NaSrGeNbO₆ (R3) by DFT-HSE06 → calculated E_gap 4.66 eV
Bi₄IrO₉ (P1) by DFT-HSE06 → calculated E_gap 0.99 eV
WMo3N6 (Cm) by DFT-r2SCAN → calculated E_gap 0.00 eV
NaFe₃Pt₂O₉ (R3̄c) by r2SCAN+U → calculated E_gap 1.23 eV
ZnHfF₆ (R3̄), non-spin-polarized by DFT-r2SCAN → calculated E_gap 6.89 eV
PdHf₂O₆ (Pnma) by DFT-HSE06 → calculated E_gap 3.68 eV
TiTa₂Co₉ (P4/mmm) by DFT-r2SCAN → calculated E_gap 0.00 eV
SrCr₃Ga₅ (Amm2) by DFT-r2SCAN → calculated E_gap 0.00 eV
BaPoO₃ (Imma) by r2SCANh → calculated E_gap 0.41 eV
orthorhombic BaCu₂S₂ by DD-r2SCANH with spin-orbit coupling → calculated E_gap 2.10 eV [observed: band gap = 2.3 eV (α)]
InGaS₃ (Pnnm) by DFT-HSE06 → calculated E_gap 2.73 eV [observed: InGaS3 (P61): band gap = 2.73 eV (imaging spectroscopic ellipsometry)]
Cu₄VO₄ (P2₁/m) by r2SCAN+U → calculated E_gap 0.43 eV
RbSrSnNbO₆ (F4̄3m) by DFT-HSE06 → calculated E_gap 4.95 eV
BeB₂C₂ (Pm) by r2SCANh → calculated E_gap 2.40 eV
Ag₆O(SeO₃)₂ (R3̄m) by DD-r2SCANH with spin-orbit coupling → calculated E_gap 3.10 eV
TeI₂ (tellurium diiodide) (I4₁/amd) by DFT-HSE06 → calculated E_gap 1.15 eV
CoMn₂S₃ (R3̄m) by r2SCAN+rVV10 → calculated E_gap 0.50 eV
InGa3N4 (Cm) by DFT-HSE06 → calculated E_gap 2.28 eV [observed: InGa3N4 (alloy, P63mc): band gap = 2.55 eV (film, 105 nm, 295 K, optical transmission)]
Cs4RbAu5 (I4/m) by DFT-HSE06 → calculated E_gap 2.52 eV
TiNb₂Al (P4₂/mmc) by DFT-r2SCAN → calculated E_gap 0.00 eV
V4Mn4C (P4/mmm) by DFT-r2SCAN → calculated E_gap 0.00 eV
TlSbSeS (P2₁/m) by vdW-DF-cx → calculated E_gap 0.36 eV
TmWO₃(PO₄) (P2₁) by r2SCAN+rVV10 (remark: 4f levels left out) → calculated E_gap 2.59 eV
Tl₂MgSnTe₄ (P4/nbm) by G0W0 with spin-orbit coupling → calculated E_gap 0.61 eV